First-principles data

## Cs₂Zn₃N₂Te in P6/mmm
DFT-PBEsol results
electron effective mass: 0.23 electron masses

## KLaO₂ in R3̄m
DFT-PBE results
remark: doubtful
hole mass (harmonic mean over directions): 1.401 m_e

## MgZnSn₂O₆ in R3
DFT-PBEsol results
hole mass (harmonic mean over directions): 2.087 m_e

## Sn₃GeS₈ in P2/m
rev-vdW-DF2 results
formation energy: -0.5 eV per atom

## Sc₃GaN₄ in R3̄m
SevenNet-l3i5 (machine-learned potential) results
formation energy: -1.5 eV per atom

## half-Heusler NbFeBi
DFT-PBEsol results
electron effective mass: 0.33 electron masses

## InAl₃P₄ in R3m, (101̄0) in-plane biaxial strain of -0.75%
DFT-PBE results
hole mass (harmonic mean over directions): 0.357 m_e
energy relative to the unstrained cell: 1.216 meV/atom
mean in-plane stress, positive in tension: -1.162 GPa

## gallium(II) sulfide in P6̄m2
GW (G0W0 from PBE) results
computed smallest direct gap: 2.717 eV
experimental value: GaS (P63/mmc): smallest direct gap = 2.92 eV (modulated reflectance at room temperature)

## FePtCo₆ in P4/mmm, +5.4% shear deformation between [001] and [100]
DFT-PBEsol results
magnetic moment: 1.6 μB per atom

## 4H-germanium, P63/mmc starting geometry
DFT-PBE results
remark: doubtful
shear modulus (Hill average): 40.20 GPa
Young's modulus (Hill average): 98.27 GPa
elastic constant C11: 114.3 GPa
elastic constant C12: 25.16 GPa
elastic constant C13: 31.84 GPa
elastic constant C33: 125.7 GPa
experimental value: Ge (Fd-3m): shear modulus = 54.5 GPa (isotropic aggregate from single-crystal elastic constants), Young's modulus = 141 GPa (orientation average)

## Cd₅HgSe₆ in Cm, +2.4% strain along [100], no Poisson relaxation
DFT-PBEsol results
mean distance to the nearest neighbour: 2.656 Å
shortest distance from Se to its first shell of neighbours: 2.653 Å
longest distance from Se to its first shell of neighbours: 2.686 Å

## SnPb₂SeTe₂ in P3̄m1, uniaxial strain ∥ [112̄0]: +1.2%
LDA (VWN) results
computed smallest direct gap: 0.330 eV

## Sc₂InGaO₆ in R3̄, R3̄ configuration, 100% heteroatomic pairs
revTPSS results
remark: doubtful: it includes the strain energy of another functional's geometry
energy relative to the R3 order: 9.919 meV/atom

## hcp rhenium in P6₃/mmc, (112̄0) in-plane biaxial strain of +2%
PET-OMat-S (machine-learned potential) results
lowest optical phonon at the zone centre (negative if imaginary): 83.76 cm⁻¹

## InSbSeTe₂, isolated sheet, isotropic in-plane strain of +3%
PET-MAD-S 1.6+D3(BJ) (machine-learned potential) results
lowest optical phonon at the zone centre (negative if imaginary): -25.95 cm⁻¹

## GdGa₂AlO₆ in R3, uniaxial strain ∥ [0001]: -0.75%
DFT-PBEsol results
volume: 10 Å³ per atom